Calculated properties

formula, symmetry, case, method, remark, volume [Å³ per atom], observed
trigonal Ge2Sb2Se5, "P-3m1, trigonal", P-3m1 order with 14% unlike pairs, rev-vdW-DF2, -, 25.5, -
monoclinic K2LaSbTe3S, "Pm, monoclinic", -, PET-OMat-S+D3(BJ) (machine-learned potential), -, 34.1, -
orthorhombic Au3Cu, "Pmmn, orthorhombic", -, MACE-MPA-0 (machine-learned potential), -, 16.8, Au3Cu (Pm-3m): volume = 17.07 Å³/atom (diffraction)
monoclinic Y5Rh2O12, "C2/m, monoclinic", at 8 GPa, MACE-MPA-0 (machine-learned potential), -, 12.8, -
rhombohedral In5B2N5P2, "R3m, rhombohedral", -, r²SCAN+rVV10, -, 14.3, -
trigonal Cd2HgSSe2, "P-3m1, trigonal", -, AM05, -, 21.8, -
hexagonal MgCu5, "P-62m, hexagonal", -, PBEsol, -, 12.4, -
monoclinic ordered In0.125Ga0.375Al0.5As, "C2, monoclinic", -, PET-MAD-S 1.6 (machine-learned potential), -, 23.5, -
WAl5, R32, -, EAM (force field), doubtful: it relaxed to a cell whose proportions differ from the given one's by over 8%, 17.0, -
zinc-blende HgSe, -, -, LDA, -, 28.0, volume = 27.98 Å³/atom (diffraction)
trigonal ordered CdSe0.5Te0.5, "P3m1, trigonal", +2% biaxial strain in the (11-20) plane, PBEsol, -, 31.5, -
tetragonal Co5AlCu, "I4mm, tetragonal", -, SevenNet-0 (machine-learned potential), -, 11.3, -